Calculated properties

1. SnNi (P6₃/mmc), +1.5% [0001] uniaxial strain: hybrid DFT (HSE06) V/N 17 Å3/atom; vs lab value: unstrained SnNi (P63/mmc): volume = 18.18 Å³/atom (diffraction)
2. Zn₂STe (P3m1): hybrid DFT (HSE06) V/N 24 Å3/atom
3. InCu₄Mn (F-43m): PET-OMat-S (machine-learned potential) V/N 14 Å3/atom
4. Y₂TeSeF₂ (C2/m): r2SCAN+D3(BJ)-ATM V/N 23 Å3/atom
5. ZnMg₆S₂Se₅ (R3m): DFT (r2SCAN) V/N 25 Å3/atom
6. RuRh3Al4 (P4/mmm): OFR2 V/N 13 Å3/atom
7. Al₅Ir₄Ta (P4/mmm): MACE-MPA-0 (machine-learned potential) V/N 14 Å3/atom
8. Sc₃YS₄ (Pm-3m): revTPSS V/N 19 Å3/atom
9. NbTaBi₂O₈ (P2): hybrid DFT (HSE06) V/N 13 Å3/atom
10. Ni3SnN (Pm-3m), -3% biaxial strain in the (111) plane: hybrid DFT (HSE06) V/N 11 Å3/atom
11. AlGaP₂ (R3m): GFN1-xTB (tight binding) V/N 23 Å3/atom
12. LiMgHgSb (F-43m): WC V/N 21 Å3/atom
13. AlAgScLi (F-43m): rev-vdW-DF2 V/N 17 Å3/atom
14. InAuPdHf (Imm2): PET-OMAD-S (machine-learned potential) V/N 18 Å3/atom
15. HgBa₂AsSb (P2₁/m): BLYP V/N 41 Å3/atom
16. Cd₆SSe₅ (P3m1): Stillinger-Weber (force field) V/N 27 Å3/atom
17. Al₄P₃As (Amm2): DFT-PBEsol V/N 21 Å3/atom
18. Cu₃Ir₄ (R3), at 5 GPa: DFT (r2SCAN) V/N 13 Å3/atom
19. Pt₄Ti₃ (I4/mmm): HISS V/N 16 Å3/atom
20. CrMgPb₂O₆ (I4/m): DFT-PBEsol V/N 12 Å3/atom
21. MoLaN₃ (Pmc2₁): WC (remark: doubtful: it relaxed to a cell whose proportions differ from the given one's by over 8%) V/N 13 Å3/atom
22. AgYPd2 (P4/mmm): TM V/N 18 Å3/atom
23. anti-Ruddlesden-Popper Ca₄P₂O: DFT-PBEsol V/N 21 Å3/atom
24. Cu₂Rh₃Ca₂B₄ (Fmmm): r2SCAN+rVV10 V/N 13 Å3/atom